First-principles data

Task: estimate the r2SCAN, at 300 K with vibrations result for L21 Ni2MgSb.
Answer: vibrationally corrected r²SCAN volume at room temperature 14.58 A^3/atom
In the lab, it shows a volume of 13.84 Å³/atom (diffraction).

Q: What does Boltzmann equation in r2SCAN give for Tl2Ca2Pb2Mg3Ge4S16 (space group I-42d)?
A: The r2SCAN coherence fraction κC/(κP + κC) at room temperature is 58 %, the r2SCAN Boltzmann-transport lattice thermal conductivity anisotropy (highest/lowest direction) at room temperature is 1.18, the smallest principal value of the lattice thermal conductivity tensor at room temperature from the Boltzmann transport equation with r²SCAN is 0.43 W m⁻¹ K⁻¹, the mean relative phonon linewidth at room temperature (r2SCAN) is 4.7 % and the orientation-averaged phonon thermal conductivity at room temperature from r²SCAN Boltzmann transport calculations is 0.49 W m⁻¹ K⁻¹.

Q: What does DFT (r2SCAN) give for Zr2BO8P (space group No. 119) (temperature: 300)?
A: The κL along c at room temperature (r2SCAN-BTE) is 19.11 W m⁻¹ K⁻¹.

Q: What does Boltzmann equation in r2SCAN+rVV10 give for AgInS2 (space group Pna21) (temperature: 300)?
A: The orientation-averaged phonon thermal conductivity at room temperature from r²SCAN Boltzmann transport calculations is 0.77 W m⁻¹ K⁻¹, the smallest principal value of the lattice thermal conductivity tensor at room temperature from the Boltzmann transport equation with r²SCAN is 0.74 W m⁻¹ K⁻¹, the r2SCAN Boltzmann-transport lattice thermal conductivity anisotropy (highest/lowest direction) at room temperature is 1.09, the average frequency-normalised phonon linewidth at room temperature (Boltzmann transport, r2SCAN) is 3.09 % and the wave-like tunneling fraction of the lattice thermal conductivity at room temperature from the Boltzmann transport equation with r2SCAN is 14.06 %.

Task: estimate the DFT (r2SCAN) result for Al2Ga3ZnAs6 (space group No. 115).
Answer: magnetic moment per atom 0.00 Bohr magnetons per atom

Task: estimate the DFT (r2SCAN) result for ReMoB (space group No. 69).
Answer: K0 354 GPa

Task: estimate the HSE06, with r2SCAN's spin-orbit correction result for AlGaHgGeAs4 (space group No. 113).
Answer: calculated photodiode Eg 0.75 eV

Q: What does DFT (r2SCAN) give for CsNdNi4Ge4 (space group P4/mmm)?
A: The atomic volume is 20.3 A^3/atom.